Computed values

compound  symmetry  system  functional  remark  result  lab value
HfSnSi2O8  I-4m2  -  hybrid DFT (HSE06)  doubtful: it includes the strain energy of another functional's geometry  energy of mixing ΔE<sub>mix</sub> (reference states: HfSiO<sub>4</sub> and SnSiO<sub>4</sub>, both in space group I41/amd) -2.961 meV per atom  -
SnSi5C6  P3m1  neutral Si vacancy (site 5 of 5), 36-atom cell, from the pure elements  DFT (PBEsol)  doubtful: it includes the strain energy of another functional's geometry  formation energy E<sub>f</sub> 7.39 eV  -
AlGaCl6  -  sheet  DFT (r2SCAN)  -  electron affinity χ 3.74 eV  -
Ag7In3  P3m1  Sn substituting for In (site 3 of 3), 16.7% Sn  PBE+D3(BJ)  -  electronic density of states near the Fermi level (within about 0.4 eV) 0.320 states/eV per atom  -
AlInPSb  P3m1, No. 156  -  PET-MAD-S 1.6 (machine-learned potential)  without LO-TO splitting  highest-frequency Γ mode without LO–TO splitting 338 cm-1  -
FeNi  R-3m, No. 166  -  PET-OMat-S (machine-learned potential)  -  volume per atom 11.2 Å³ per atom  FeNi (P4/mmm): volume = 11.49 Å³/atom (diffraction)
HfSiO  P4/nmm, No. 129  -  DFT (PBEsol)  -  lattice parameter a 3.266 angstrom; unit-cell parameter c 7.166 angstrom  -
W<sub>3</sub>NbS<sub>8</sub>  Pmm2, No. 25  point defect Li<sub>i</sub>[0], 24-atom supercell, referenced to the pure elements  r2SCAN+D3(BJ)  -  formation energy E<sub>f</sub> -2.13 eV  -
MnS<sub>2</sub>  Pa-3, No. 205  -  DFT (PBE)  -  electronic density of states near the Fermi level (within about 0.4 eV) 0.533 states/eV per atom; spin polarisation near the Fermi level -95.03 %; largest local magnetic moment (spin contribution) 1.121 μB  MnS2 (pyrite, Pa-3): ordered moment = 5 μB (for Mn)
AlN  -  point defect v<sub>N</sub>[0] in a sheet, 32 atoms per supercell  PBE+D3(BJ)  -  total spin moment m<sub>s</sub> of the cell 1 μB; largest local magnetic moment (spin contribution) 0.288 μB  -
K2NaCl3  P-3m1  neutral Cl vacancy (next to 3 K and 3 Na), 24-atom cell  DFT (PBE)  -  mean outward NN displacement Δr around the defect 0.029 angstrom; greatest distance moved by any host atom 0.061 angstrom  -
InSb  -  point defect H<sub>i</sub>[0], 32 atoms per supercell  DFT (PBEsol)  -  theoretical energy gap between occupied and unoccupied states 0.000 eV  -
AgCuAs2Te2  Pmn21  P substituting for Te (next to 3 Ag and 1 As), 1 in 8  DFT (PBE)  -  electronic density of states near the Fermi level (within about 0.4 eV) 0.260 states/eV per atom  -
AlGaScN<sub>3</sub>  Imm2, No. 44  -  hybrid DFT (HSE06)  -  theoretical electronic band gap 2.95 eV  -
Sc<sub>7</sub>Cl<sub>10</sub>  C2/m, No. 12  point defect O<sub>Cl</sub> (site 2 of 5), substituted fraction x = 1/20  DFT (r2SCAN)  doubtful: it includes the strain energy of another functional's geometry  substitutional energy -2.36 eV  -
Al<sub>2</sub>ScGaN<sub>4</sub>  Pm, No. 6  -  DFT (PBE)  -  volume per atom 11.8 Å³ per atom  -
AlGaInAs<sub>3</sub>(11-20) slab  P3m1, No. 156  8.2 Å slab  DFT (PBE)  -  VBM depth below vacuum 4.98 eV  -
γ-GaSe  -  2D form, N = 2 layers  LDA+SOC  -  VBM depth below vacuum 5.64 eV  GaSe (P-6m2): ionisation energy = 5.4 eV (ultraviolet photoemission in ultrahigh vacuum)
ScSbSe<sub>2</sub>Te  R3m, No. 160  2D form, 1L  PBE+D3(BJ)  -  effective mass of electrons 0.12 m_e  -
pyrite-type ZnSe<sub>2</sub>(110) slab  Pa-3, No. 205  9.0 Å slab  hybrid DFT (HSE06)  -  theoretical lowest direct band-gap energy E<sub>dir</sub> 1.885 eV  -
W<sub>2</sub>S<sub>3</sub>Se  P3m1, No. 156  point defect Cl<sub>Se</sub>, substituted fraction x = 1/4  DFT-LDA  -  theoretical max. energy gap near E<sub>F</sub> 0.504 eV; theoretical energy gap between occupied and unoccupied states 0.000 eV  -
B1 BiY(001) slab  -  12.5 Å slab  WC  doubtful: it includes the strain energy of another functional's geometry  surface energy γ 0.59 J m⁻²  -
K4SnTe4  P-43m  As substituting for Te, 6.25% As  DFT (PBEsol)  -  total spin moment m<sub>s</sub> of the cell 0.999 μB; largest local magnetic moment (spin contribution) 0.325 μB  -
CaAl2Ga2O7  P-1  -  HSE06@PBE  -  theoretical electronic band gap 4.88 eV  -